DFT results

byströmite (MgSb2O6), neutral antisite antimony on the magnesium sublattice, supercell of 36 atoms by LDA → computed widest gap near the Fermi level 0.321 eV, computed gap between filled and empty levels 0.000 eV; vs experiment: undoped MgSb2O6 (P42/mnm): optical gap 4.3 eV (powder, optical)
CdHgS2 (100) [Pmn2_1, #31], 12.7 Å thick by PBE → electron affinity 4.77 eV